Simulation summary

| compound | symmetry | functional | remark | result | measured |
|---|---|---|---|---|---|
| Sc3O4 | Fd-3m, no. 227 | DFT (r2SCAN) | the magnetic order is undecided | maximum local magnetic moment 0.09 μ_B; μ_0M_s 0.06 T; absolute DOS spin polarization at EF 24 %; magnetic energy difference ΔE = E_other − EFM (lowest-energy other order) 2 meV per magnetic atom | - |
| ScZrSe2 | P-6m2, no. 187 | DFT-PBEsol | - | maximum local magnetic moment 0.29 μ_B; μ_0M_s 0.00 T; absolute DOS spin polarization at EF 0.00 %; magnetic energy difference ΔE = E_other − EFM (lowest-energy other order) -5 meV per magnetic atom | - |
| BaCuO2 | Cmcm, no. 63 | r2SCAN+U | - | maximum local magnetic moment 0.57 μ_B; μ_0M_s 0.00 T; magnetic energy difference ΔE = E_other − EFM (lowest-energy other order) -4 meV per magnetic atom | - |
| perovskite LuNiO3 | Pnma, no. 62 | DFT (r2SCAN) | - | maximum local magnetic moment 0.94 μ_B; μ_0M_s 0.23 T; absolute DOS spin polarization at EF 100 %; magnetic energy difference ΔE = E_other − EFM (lowest-energy other order) 31 meV per magnetic atom | ordered moment = 1.4 μB (for Ni, the larger of two Ni sites' moments, at 2 K, by neutron diffraction, on a powder) |